Calculated properties

Crystal; Space group; System; Functional; Result; experiment
UAuBi2; P4/nmm; -; r2SCAN; "maximum local moment m_max 2.67 Bohr magnetons; μ_0M_s 0.00 T; abs((N_↑ − N_↓)/(N_↑ + N_↓)) at EF 0.0 %; min(E_non-FM) − EFM -17 meV per magnetic atom"; saturation moment per atom = 0.3125 μB (1.8 K, spontaneous magnetization along the easy axis)
Ce3Ta2N6; I4/mmm; -; r2SCAN; "theoretical density 8.99 g/cm³; decomposition energy ΔEd (compound minus competing phases) -41 meV atom⁻¹; atomization energy per atom 6.76 eV per atom; density of states at the Fermi energy 0.57 per eV per atom"; -
CsRb2PdF5; P4/mbm; -; r2SCAN+rVV10; "G-modulus 16 GPa; E-modulus 41 GPa"; -
Na4Fe2BeAs4; I-42m; -; r2SCAN+rVV10; magnetic moment per atom 0.00 μ_B/atom; -
Cr3GeN; P4/mbm; no spin; r2SCAN; "G-modulus 79 GPa; E-modulus 214 GPa"; -
Fe2WO6; I4122; -; PBE; formation energy from the elements -1.56 eV per atom; -
Mn4Al11; P-1; -; PBE; "theoretical density 4.06 g/cm³; decomposition energy ΔEd (compound minus competing phases) -35 meV atom⁻¹; atomization energy per atom 3.82 eV per atom"; -
RbCuMn3S4; P2/m; -; r2SCAN; formation energy from the elements -0.98 eV per atom; -